First-principles data

Sb (Pm-3m) by r2SCAN+rVV10 → average volume per atom 29 Å3/atom [lab value: volume 31.55 Å³/atom (diffraction)]
InPbSb (R3m, No. 160) by PET-OMAD-S (machine-learned potential) → average volume per atom 31 Å3/atom